DFT results

SevenNet-0 (machine-learned potential) gives Li4H8O4Br3Cl (space group Pm, No. 6) a polycrystalline shear modulus in the Voigt-Reuss-Hill approximation of 11.80 GPa, a Young's modulus (Voigt–Reuss–Hill average) of 30.37 GPa, a Γ-point frequency of the computational cell's topmost phonon branch of 3442 1/cm, a mixing energy relative to LiH2OCl and LiH2OBr in the Cmcm structure of 0.401 meV atom⁻¹, a ν_VRH of 0.287 and a polycrystalline longitudinal sound velocity of 4.019 km/s.
WC predicts that ordered ZnS0.5Te0.5 (space group P3m1, No. 156) has a polycrystalline shear modulus in the Voigt-Reuss-Hill approximation of 22.68 GPa, a Young's modulus (Voigt–Reuss–Hill average) of 60.73 GPa, a single-crystal elastic constant C11 of 94.13 GPa, a single-crystal elastic constant C12 of 48.89 GPa, a single-crystal elastic constant C13 of 40.35 GPa and a single-crystal elastic constant C33 of 118.3 GPa.
MACE-MPA-0 (machine-learned potential) gives W4Co4B2AsP (space group Pm, No. 6) a polycrystalline shear modulus in the Voigt-Reuss-Hill approximation of 123.5 GPa, a Young's modulus (Voigt–Reuss–Hill average) of 328.0 GPa, a Γ-point frequency of the computational cell's topmost phonon branch of 521.7 1/cm, a mixing energy relative to W2Co2BP and W2Co2BAs in the Pmn21 structure of 0.174 meV atom⁻¹, a ν_VRH of 0.328 and a polycrystalline longitudinal sound velocity of 6.007 km/s.
PET-OMat-S (machine-learned potential) gives Ta2W4C5N (space group Cm) a polycrystalline shear modulus in the Voigt-Reuss-Hill approximation of 231.9 GPa, a Young's modulus (Voigt–Reuss–Hill average) of 570.2 GPa, a Γ-point frequency of the computational cell's topmost phonon branch of 664.6 1/cm, a mixing energy relative to TaW2N3 and TaW2C3 in the Amm2 structure of -27.09 meV atom⁻¹, a ν_VRH of 0.229 and a polycrystalline longitudinal sound velocity of 6.641 km/s.
PET-OMAD-S (machine-learned potential) gives Hf3CN2 (space group P-3m1, No. 164) a polycrystalline shear modulus in the Voigt-Reuss-Hill approximation of 164.6 GPa, a Young's modulus (Voigt–Reuss–Hill average) of 405.3 GPa, a single-crystal elastic constant C11 of 461.4 GPa, a single-crystal elastic constant C12 of 134.0 GPa, a single-crystal elastic constant C13 of 161.8 GPa and a single-crystal elastic constant C33 of 424.9 GPa.
MACE-MPA-0 (machine-learned potential) predicts that ScIn2AlN4 (space group P2/m, No. 10) has a polycrystalline shear modulus in the Voigt-Reuss-Hill approximation of 106.4 GPa, a Young's modulus (Voigt–Reuss–Hill average) of 269.2 GPa, a ν_VRH of 0.265, a polycrystalline longitudinal sound velocity of 7.188 km/s, a transverse wave speed c_T in a polycrystalline solid of 4.065 km/s and a Θ_D (elastic) of 595.9 K.
Stillinger-Weber (force field) gives Cd9Zn2HgS12 (space group Cm) a polycrystalline shear modulus in the Voigt-Reuss-Hill approximation of 37.93 GPa, a Young's modulus (Voigt–Reuss–Hill average) of 95.04 GPa, a Γ-point frequency of the computational cell's topmost phonon branch of 420.0 1/cm, a mixing energy relative to Cd3ZnS4 and Cd3HgS4 in the Cm structure of -0.956 meV atom⁻¹, a ν_VRH of 0.253 and a polycrystalline longitudinal sound velocity of 4.794 km/s.
PET-OMat-S (machine-learned potential) predicts that TlGaTe2 (space group I4/mcm, No. 140) has a polycrystalline shear modulus in the Voigt-Reuss-Hill approximation of 10.93 GPa, a Young's modulus (Voigt–Reuss–Hill average) of 27.65 GPa, a single-crystal elastic constant C11 of 29.81 GPa, a single-crystal elastic constant C12 of 13.18 GPa, a single-crystal elastic constant C13 of 10.37 GPa and a single-crystal elastic constant C33 of 52.90 GPa.
revPBE predicts that Ge5C3 (space group P-43m) (remark: doubtful) has a polycrystalline shear modulus in the Voigt-Reuss-Hill approximation of 87.84 GPa, a Young's modulus (Voigt–Reuss–Hill average) of 210.3 GPa, a single-crystal elastic constant C11 of 208.9 GPa, a single-crystal elastic constant C12 of 69.16 GPa, a single-crystal elastic constant C44 of 102.4 GPa and a ν_VRH of 0.197.
PET-OMAD-S (machine-learned potential) predicts that CdMg3S3Se (space group R3m, No. 160) has a polycrystalline shear modulus in the Voigt-Reuss-Hill approximation of 15.38 GPa, a Young's modulus (Voigt–Reuss–Hill average) of 42.14 GPa, a single-crystal elastic constant C11 of 79.22 GPa, a single-crystal elastic constant C12 of 43.70 GPa, a single-crystal elastic constant C13 of 38.76 GPa and a single-crystal elastic constant C33 of 84.40 GPa.
rev-vdW-DF2 predicts that CrGaS2Br2 (space group Pmm2, No. 25) has a polycrystalline shear modulus in the Voigt-Reuss-Hill approximation of 22.00 GPa, a Young's modulus (Voigt–Reuss–Hill average) of 52.75 GPa, a maximum local spin moment of 2.840 μB and a ν_VRH of 0.199.
r2SCAN meta-GGA gives ordered Cs0.5Li0.5Br (space group P4/nmm, No. 129) a polycrystalline shear modulus in the Voigt-Reuss-Hill approximation of 6.77 GPa, a Young's modulus (Voigt–Reuss–Hill average) of 17.84 GPa, a single-crystal elastic constant C11 of 26.20 GPa, a single-crystal elastic constant C12 of 22.37 GPa, a single-crystal elastic constant C13 of 4.57 GPa and a single-crystal elastic constant C33 of 31.99 GPa.
MACE-MPA-0 (machine-learned potential) predicts that BaTeO4 (space group I4_1/a, No. 88) has a polycrystalline shear modulus in the Voigt-Reuss-Hill approximation of 24.46 GPa, a Young's modulus (Voigt–Reuss–Hill average) of 64.24 GPa, a single-crystal elastic constant C11 of 93.18 GPa, a single-crystal elastic constant C12 of 48.99 GPa, a single-crystal elastic constant C13 of 38.98 GPa and a single-crystal elastic constant C33 of 79.73 GPa.
PBE+D3 gives ordered CdSe0.25S0.75 (space group P-43m, No. 215) a polycrystalline shear modulus in the Voigt-Reuss-Hill approximation of 15.19 GPa, a Young's modulus (Voigt–Reuss–Hill average) of 41.87 GPa, a mixing energy relative to CdSe and CdS in the F-43m structure of 4.719 meV atom⁻¹, a ν_VRH of 0.378, a polycrystalline longitudinal sound velocity of 3.955 km/s and a transverse wave speed c_T in a polycrystalline solid of 1.752 km/s.
PET-OMat-S (machine-learned potential) gives Ti2HgSn (space group Pmmm, No. 47) a polycrystalline shear modulus in the Voigt-Reuss-Hill approximation of 35.75 GPa, a Young's modulus (Voigt–Reuss–Hill average) of 95.91 GPa, a ν_VRH of 0.341, a polycrystalline longitudinal sound velocity of 4.051 km/s, a transverse wave speed c_T in a polycrystalline solid of 1.988 km/s and a Θ_D (elastic) of 248.9 K.
DFT (PBEsol) gives ilmenite-type LiTaO3 (space group R-3) a polycrystalline shear modulus in the Voigt-Reuss-Hill approximation of 43.48 GPa, a Young's modulus (Voigt–Reuss–Hill average) of 112.0 GPa, a single-crystal elastic constant C11 of 232.4 GPa, a single-crystal elastic constant C12 of 111.2 GPa, a single-crystal elastic constant C13 of 18.56 GPa and a single-crystal elastic constant C33 of 117.0 GPa. Measurements on LiTaO3 (R3c) find a Young's modulus of 200 GPa (approximate value). Measurements on LiTaO3 (trigonal, R3c) find a shear modulus of 92.02 GPa (298 K, Hill average of measured adiabatic single-crystal elastic constants).
MACE-MPA-0 (machine-learned potential) predicts that Si2COS (space group Cc, No. 9) has a polycrystalline shear modulus in the Voigt-Reuss-Hill approximation of 40.78 GPa, a Young's modulus (Voigt–Reuss–Hill average) of 95.94 GPa, a Γ-point frequency of the computational cell's topmost phonon branch of 856.3 1/cm, a ν_VRH of 0.176, a polycrystalline longitudinal sound velocity of 6.547 km/s and a transverse wave speed c_T in a polycrystalline solid of 4.104 km/s.
PET-OMat-S (machine-learned potential) predicts that Be2Zn4Te2SSe3 (space group Cm) has a polycrystalline shear modulus in the Voigt-Reuss-Hill approximation of 28.67 GPa, a Young's modulus (Voigt–Reuss–Hill average) of 73.29 GPa, a Γ-point frequency of the computational cell's topmost phonon branch of 473.1 1/cm, a mixing energy relative to Be2Zn4S3Se3 and Be2Zn4Te3Se3 in the P1 structure of 42.08 meV atom⁻¹, a ν_VRH of 0.278 and a polycrystalline longitudinal sound velocity of 4.373 km/s.
PBE+D3 gives cubic GaAs a polycrystalline shear modulus in the Voigt-Reuss-Hill approximation of 41.70 GPa, a Young's modulus (Voigt–Reuss–Hill average) of 103.7 GPa, a single-crystal elastic constant C11 of 106.2 GPa, a single-crystal elastic constant C12 of 48.09 GPa, a single-crystal elastic constant C44 of 53.15 GPa and a ν_VRH of 0.244. In experiments on it, the shear modulus is 46.6 GPa, the Young's modulus is 118 GPa, the C11 is 118.1 GPa (zincblende, single crystal, pure), the C12 is 53.8 GPa (cubic, single crystal), the C44 is 59.4 GPa (zinc blende) and the Poisson's ratio is 0.29 (sphalerite).
SevenNet-l3i5 (machine-learned potential) predicts that BaSrZrTiO6 (space group F-43m) has a polycrystalline shear modulus in the Voigt-Reuss-Hill approximation of 79.82 GPa, a Young's modulus (Voigt–Reuss–Hill average) of 205.0 GPa, a Γ-point frequency of the computational cell's topmost phonon branch of 788.9 1/cm, a ν_VRH of 0.284, a polycrystalline longitudinal sound velocity of 6.928 km/s and a transverse wave speed c_T in a polycrystalline solid of 3.803 km/s.
SevenNet-l3i5 (machine-learned potential) predicts that Cd6TeS3Se2 (space group Cm, No. 8) has a polycrystalline shear modulus in the Voigt-Reuss-Hill approximation of 13.85 GPa, a Young's modulus (Voigt–Reuss–Hill average) of 37.86 GPa, a Γ-point frequency of the computational cell's topmost phonon branch of 259.3 1/cm, a mixing energy relative to Cd3S2Se and Cd3Te2Se in the Cm structure of 9.024 meV atom⁻¹, a ν_VRH of 0.366 and a polycrystalline longitudinal sound velocity of 3.609 km/s.
EAM (force field) predicts that WMo6 (space group R-3, No. 148) has a polycrystalline shear modulus in the Voigt-Reuss-Hill approximation of 129.4 GPa, a Young's modulus (Voigt–Reuss–Hill average) of 336.0 GPa, a single-crystal elastic constant C11 of 444.6 GPa, a single-crystal elastic constant C12 of 188.7 GPa, a single-crystal elastic constant C13 of 196.8 GPa and a single-crystal elastic constant C33 of 439.0 GPa.
SevenNet-0 (machine-learned potential) predicts that FePtGa2 (space group P4/mmm, No. 123) has a polycrystalline shear modulus in the Voigt-Reuss-Hill approximation of 31.39 GPa, a Young's modulus (Voigt–Reuss–Hill average) of 86.18 GPa, a single-crystal elastic constant C11 of 131.5 GPa, a single-crystal elastic constant C12 of 93.29 GPa, a single-crystal elastic constant C13 of 107.6 GPa and a single-crystal elastic constant C33 of 142.7 GPa.
PET-OMat-S (machine-learned potential) gives EuSrAsI (space group R3m) a polycrystalline shear modulus in the Voigt-Reuss-Hill approximation of 17.24 GPa, a Young's modulus (Voigt–Reuss–Hill average) of 42.50 GPa, a single-crystal elastic constant C11 of 54.91 GPa, a single-crystal elastic constant C12 of 14.45 GPa, a single-crystal elastic constant C13 of 15.39 GPa and a single-crystal elastic constant C33 of 40.04 GPa.